compound & symmetry & case & functional & result & lab value \\
\hline
MnNbO4 & I41md & transition: Curie & PBE+U linear response, Monte Carlo & Curie temperature by linear response 122 K & - \\
Ca5Se4I2 & P-3m1 & - & r2SCAN+rVV10 & volume 29 Å³/atom & - \\
Ba2MnRhO6 & C2/m & - & r2SCAN+U & magnetic moment 0.0 μB/atom & - \\
Cu2CaS2 & P-3m1 & - & HSE06 hybrid DFT & formation energy -1.1 eV/atom & - \\
Mo4Fe2O15 & P-6 & - & r2SCAN+U & largest atomic moment 3.93 μB; magnetisation 0.00 T; lead of parallel spins over the best other order -5.3 meV per magnetic atom & - \\
TiBaF6 & R-3m & - & r2SCAN+U & magnetic moment 0.0 μB/atom & - \\
PdNa2H6 & P4_2/mnm & - & r2SCAN meta-GGA & formation energy -0.1 eV/atom & - \\
AuLaSi & P-6m2 & - & r2SCAN meta-GGA & formation energy -0.9 eV/atom & - \\
CuLi2O2 & Immm & - & HSE06+D3 & volume 9 Å³/atom & volume 9.85 Å³/atom (diffraction) \\
CsSiBr3 & Pmn2_1 & - & r2SCAN+rVV10 & density 3.61 g/cm³; cohesive energy 3.13 eV/atom & - \\
MoVCr2O8 & Imm2 & - & r2SCAN+U & density 5.12 g/cm³; energy above competing phases 41 meV/atom & - \\
LuO3H3 & Cc & - & r2SCAN+D4 & theoretical least direct gap 5.15 eV & - \\
KY2FeS5 & P3m1 & - & r2SCAN meta-GGA & density 3.38 g/cm³; cohesive energy 4.90 eV/atom & - \\
OsGd2O7 & Cc & - & r2SCAN meta-GGA & density 6.22 g/cm³; energy above competing phases 63 meV/atom; cohesive energy 5.92 eV/atom & - \\
Li3RuO4 & P2/c & bands: r2scan & r2SCAN meta-GGA & width W of the frontier d bands 1.30 eV; strongest hopping in the frontier d bands 0.202 eV; spread of the frontier d orbitals' levels 0.13 eV & - \\
PdNa2O3 & C2/m & - & GGA-PBE & formation energy -1.1 eV/atom & - \\
LiTl2VO4 & I-4 & - & HSE06 hybrid DFT & theoretical least direct gap 3.86 eV & - \\
Na2PdO2 & C2/m & - & r2SCAN+rVV10 & volume 13 Å³/atom & - \\
imiterite (HgAg2S2) & P2_1/c & - & r2SCAN meta-GGA & electronic permittivity by r2SCAN 9.24 & - \\
PdFeKF6 & Imma & - & r2SCAN+U & magnetic moment 0.3 μB/atom & - \\
Ag2Lu & I4/mmm & - & r2SCAN meta-GGA & bulk modulus 92 GPa & - \\
In2KF7 & Cmmm & - & GGA-PBEsol & density 4.89 g/cm³ & In2KF7 (P21/m): density 4.58 g/cm³ (single crystal, measured density) \\
Be2SiS4 & I-42m & - & r2SCAN meta-GGA & formation energy -1.0 eV/atom & - \\
InZnNi4 & Amm2 & - & r2SCAN meta-GGA & magnetic moment 0.1 μB/atom & - \\